{"formula": "PbTi2HfO6", "sg": "R32", "xc": "r²SCAN", "magnetic moment per atom [Bohr magnetons per atom]": 0.20}
{"formula": "cubic Mn1 Ni1 Sb1", "sg": "F-43m, #216", "case": "in the unit cell of MnPtSb", "experimental value": "unstrained Mn1 Ni1 Sb1 (half-Heusler, MgAgAs-type C1b, F-43m): saturation moment per atom = 1.317 μB (single crystal, 2 K, SQUID-VSM magnetometry)", "xc": "GGA-PBE", "magnetic moment per atom [Bohr magnetons per atom]": 1.37}